First-principles data

Within PBEsol, CaCdO2 (P4/mmm) (in the CaCuO2 lattice) is found to have an average DOS within approximately ±0.2 eV of the Fermi level of 0.136 states/eV per atom.
zinc-blende CdS (F-43m) (under an applied pressure of 1 GPa) was studied in LDA, where its atomic volume equals 24 Å³/atom. Measurements on CdS (F-43m) at ambient pressure find a volume of 24.81 Å³/atom (diffraction).
Within SevenNet-l3i5 (machine-learned potential), LiAsF6 (R-3) is found to have an atomic volume of 13 Å³/atom.
Within MACE-MPA-0 (machine-learned potential), Li2BiNbO6 (Amm2) is found to have a min. optical phonon freq. at Γ (imag. as negative) of 61.50 cm-1.
Mg4Si3GeN8 (P1) was studied in SevenNet-0+D3(BJ) (machine-learned potential), where its Voigt–Reuss–Hill shear modulus equals 88.67 GPa, its VRH Young's modulus equals 227.5 GPa, its ν_VRH equals 0.283, its polycrystalline longitudinal elastic wave velocity v_l equals 9.150 km/s, its aggregate shear-wave velocity V_S equals 5.036 km/s and its elastic-constant Debye temperature T_D equals 754.4 K.
PdAuSn2 (P-3m1) (+0.75% [0001] uniaxial strain) was studied in rSCAN, where its average DOS within approximately ±0.2 eV of the Fermi level equals 0.346 states/eV per atom and its ⟨v_F⟩ equals 9.706 10⁵ m/s.
Fe2PtNi (Pmm2) was studied in r2SCAN, where its net magnetization equals 1.7 μ_B/atom.
NbZn2 (Fd-3m) (in the ZrZn2 lattice) was studied in WC, where its average DOS within approximately ±0.2 eV of the Fermi level equals 0.454 states/eV per atom.
HgZn2SeTe2 (I-4m2) was studied in PBEsol+D3(BJ), where its ΔE_f equals -0.2 eV/atom.
BaTiO3 (Amm2) (+0.75% uniaxial strain along [001]) was studied in PBEsol, where its E_strain equals 0.295 meV/atom and its uniaxial normal stress (compression negative) equals 1.261 GPa.
AlB3N4 (Imm2) (under an applied pressure of 6 GPa) was studied in PBE+D3(BJ), where its computed bandgap equals 1.6 eV.
Within revTPSS, ordered HgSe0.4Te0.6 (Cm) (remark: doubtful: it includes the strain energy of another functional's geometry) is found to have a ΔE_f of -0.1 eV/atom.
Within HSE06@PBE, a 2D form of HfO2 is found to have a VBM depth below vacuum of 9.1 eV.
CoNiO2 (P2/m) (+1.2% equibiaxial strain in (001)) was studied in LDA, where its net magnetization equals 0.0 μ_B/atom.
Ga3BAs4 (P-43m) was studied in PBE, where its ν_VRH equals 0.232, its empirically predicted hardness H_V equals 7.351 GPa, its polycrystalline longitudinal elastic wave velocity v_l equals 5.228 km/s, its aggregate shear-wave velocity V_S equals 3.090 km/s and its elastic-constant Debye temperature T_D equals 368.5 K.
Within GFN1-xTB (tight binding), Si3GeSn2 (Imm2) (+2% [010] uniaxial strain) is found to have an E_strain of 2.299 meV/atom and a uniaxial normal stress (compression negative) of 1.426 GPa.